Simulation summary

Formula & Symmetry & System & observed & Method & Computed E$_g$ [eV] \\
\hline
orthorhombic Y$_8$C$_2$BiSb$_3$ & Amm2, No. 38 & - & - & HSE06 & 0.00 \\
Cs2Fe2IBr5 & Cm & - & - & r2SCAN & 0.16 \\
MnCo5Ga2 & I4/mmm & (100) surface, 10.0 Å film & - & HISS & 0.00 \\
tetragonal GaAl$_2$N$_3$(100) & I$\bar{4}$m2, No. 119 & 9.4-Å-thick slab & GaAl2N3 (alloy, P63mc): band gap = 4.87 eV (film, optical transmittance and reflectance) & r²SCAN+D3(BJ) & 2.76 \\
α-MoB(100) & - & 4.7-Å-thick slab & bulk MoB (α, I41/amd): band gap = 0 eV (metallic, no gap) & HSE12s & 0.00 \\
monoclinic CoCu$_3$(010) & C2/m, No. 12 & 4.9-Å-thick slab & - & HISS & 0.00 \\
monoclinic Hf$_2$PtS$_2$Te$_2$Se$_2$ & Cm, No. 8 & - & - & vdW-DF2 & 0.00 \\
orthorhombic Ta$_4$Ru$_3$RhGa$_2$Al$_2$ & Imm2, No. 44 & - & - & HSE06 & 0.00 \\